DFT results

Within HSE06+D3, C4Br4S3 [P-1] is found to have a volume of 25.1 Å³ per atom. Within r²SCAN, PbB2Te4 [I422] is found to have a volume of 27.8 Å³ per atom. Li8AuCu [I4_1/a] (biaxially strained by +1% in the (001) plane) was studied in LDA+SOC, where its volume equals 14.7 Å³ per atom. Within r²SCAN, HfIn2MgN4 [P2/m] is found to have a volume of 11.8 Å³ per atom. C4H6Se4 [P2_1/c] was studied in r²SCAN+rVV10, where its volume equals 12.7 Å³ per atom. Within GGA-PBEsol, SnAgCu4 [C2/m] is found to have a volume of 14.0 Å³ per atom. Within PET-MAD-S 1.6 (machine-learned potential), Zn2SnCdTe4 [I-4] (biaxially strained by +0.75% in the (001) plane) is found to have a volume of 34.1 Å³ per atom. SnInZr [Cmcm] was studied in r²SCAN, where its volume equals 22.7 Å³ per atom. Hf2Pd2SiGe3 [Amm2] was studied in PET-OMat-S (machine-learned potential), where its volume equals 17.5 Å³ per atom. Zr4N3 [R3m] (-0.8% biaxial strain in the (0001) plane) was studied in GGA-PBEsol, where its volume equals 13.4 Å³ per atom. Within GGA-PBEsol, Eu2H3Cl [P-3m1] (biaxially strained by +0.8% in the (0001) plane) is found to have a volume of 14.8 Å³ per atom. Within r²SCAN, HfPd6Al [Cmmm] (Cmmm order) is found to have a volume of 15.2 Å³ per atom. Within rVV10, Al2Se5 [C2/m] is found to have a volume of 25.8 Å³ per atom. Within r²SCAN+D3(BJ), NiAs-type AlAs [P63/mmc] (+1% biaxial strain in the (0001) plane) is found to have a volume of 18.0 Å³ per atom. When unstrained AlAs (F-43m) is measured, the volume is 22.67 Å³/atom (diffraction). LiSc2Mg2 [I4/mmm] (biaxially strained by +2% in the (100) plane) was studied in GGA-PBEsol, where its volume equals 22.1 Å³ per atom. Within PET-OMAD-S (machine-learned potential), ordered Cd0.4Zn0.6S0.8Te0.2 [R3m] is found to have a volume of 22.9 Å³ per atom. PtTa3 [Cmmm] (at 8 gigapascals) was studied in r²SCAN, where its volume equals 16.7 Å³ per atom. Within GGA-PBEsol, Ga4Pt2Mg3 [C2/m] is found to have a volume of 16.7 Å³ per atom. Ge2SnS2Te [P-3m1] was studied in GGA-PBEsol, where its volume equals 22.7 Å³ per atom. Within LDA, SbBTe [R-3m] is found to have a volume of 20.2 Å³ per atom. Mn2WNb [P4/mmm] (P4/mmm atomic arrangement with 33% mixed pairs) was studied in GGA-PBEsol, where its volume equals 13.4 Å³ per atom. Within r²SCAN+D3(BJ), TiPt2S2Se4 [P3m1] (at 1 GPa) is found to have a volume of 20.1 Å³ per atom. cubic PbTiO3 [Pm-3m] was studied in r²SCAN, where its volume equals 12.2 Å³ per atom. In experiments on PbTiO3 (P4mm), the volume is 12.63 Å³/atom (diffraction). Within r²SCAN, HHgOF [Pmn2_1] is found to have a volume of 12.5 Å³ per atom. When HHgOF (P212121) is measured, the volume is 12.59 Å³/atom (diffraction). HfNb2WC4 [R3m] was studied in HSE12s, where its volume equals 11.1 Å³ per atom. Cu2SnTe3 [Imm2] (+1.5% biaxial strain in the (010) plane) was studied in SevenNet-l3i5 (machine-learned potential), where its volume equals 29.8 Å³ per atom. Within N12, TaLaMg2O6 [R-3] is found to have a volume of 12.5 Å³ per atom. YbKBr3 [Pm-3m] (biaxially strained by +0.75% in the (111) plane) was studied in MACE-MPA-0 (machine-learned potential), where its volume equals 37.3 Å³ per atom. Within GGA-PBEsol, Cd3PbS4 [Cc] is found to have a volume of 25.6 Å³ per atom. 87R-silicon carbide [R3m] (biaxially strained by -2.4% in the (11-20) plane) was studied in HSE, where its volume equals 9.9 Å³ per atom. Experimentally, unstrained SiC (R3m) has a volume of 10.34 Å³/atom (diffraction). CH4P2S [P21212] (at 0.5 GPa) was studied in BEEF-vdW, where its volume equals 17.5 Å³ per atom. PtSn2Se6 [C2/m] was studied in rev-vdW-DF2, where its volume equals 24.3 Å³ per atom.